Simulation summary

r²SCAN run on pyrite-type SnO₂ finished: Poisson's ratio (Hill average) = 0.291, longitudinal speed of sound in a polycrystal = 7.212 km/s, transverse speed of sound in a polycrystal = 3.913 km/s, elastic Debye temperature = 583.8 K [measured: SnO2 (P42/mnm): Poisson's ratio = 0.29 (single crystal, Voigt-Reuss-Hill average of ultrasonic elastic constants), transverse speed of sound = 3.75 km/s (polycrystal, ultrasonic), Debye temperature = 555 K (single crystal, from elastic constants, from ultrasonic elastic constants); SnO2 (rutile, P42/mnm): longitudinal speed of sound = 7.02 km/s]
PBEsol run on NbPbO₃ (Pm-3m, no. 221) finished: Poisson's ratio (Hill average) = 0.418
PBE run on MgO (Fm-3m) finished: Poisson's ratio (Hill average) = 0.188, longitudinal speed of sound in a polycrystal = 9.454 km/s, transverse speed of sound in a polycrystal = 5.859 km/s, elastic Debye temperature = 905.7 K [measured: Poisson's ratio = 0.18 (cubic), longitudinal speed of sound = 9.7 km/s (periclase, 298 K, isotropic aggregate (VRH)), transverse speed of sound = 6.05 km/s (periclase, 298 K, isotropic aggregate (VRH)), Debye temperature = 950 K (calorimetric, from low-temperature heat capacity)]
PBE run on PtHfGe (F-43m, no. 216), at the lattice parameters of TiPtGe finished: Poisson's ratio (Hill average) = 0.355, longitudinal speed of sound in a polycrystal = 4.830 km/s, transverse speed of sound in a polycrystal = 2.288 km/s, elastic Debye temperature = 292.9 K
PBEsol run on SnNF (F-43m) finished: Poisson's ratio (Hill average) = 0.286, longitudinal speed of sound in a polycrystal = 6.118 km/s, transverse speed of sound in a polycrystal = 3.350 km/s, elastic Debye temperature = 487.1 K
PBEsol run on half-Heusler NiVAs (remark: doubtful) finished: Poisson's ratio (Hill average) = 0.378, longitudinal speed of sound in a polycrystal = 5.443 km/s
PBE+D4 run on B1 NaF finished: Poisson's ratio (Hill average) = 0.233, longitudinal speed of sound in a polycrystal = 5.723 km/s, transverse speed of sound in a polycrystal = 3.379 km/s, elastic Debye temperature = 476.9 K [measured: Poisson's ratio = 0.24, longitudinal speed of sound = 5.663 km/s (NaCl structure, polycrystal, derived from elastic constants and density, VRH average), transverse speed of sound = 3.33 km/s (cubic, single crystal, 298 K), Debye temperature = 492 K (cubic, single crystal)]
PW91 run on cubic RbCdCl3 (Pm-3m) finished: Poisson's ratio (Hill average) = 0.311, longitudinal speed of sound in a polycrystal = 3.756 km/s, transverse speed of sound in a polycrystal = 1.966 km/s, elastic Debye temperature = 212.1 K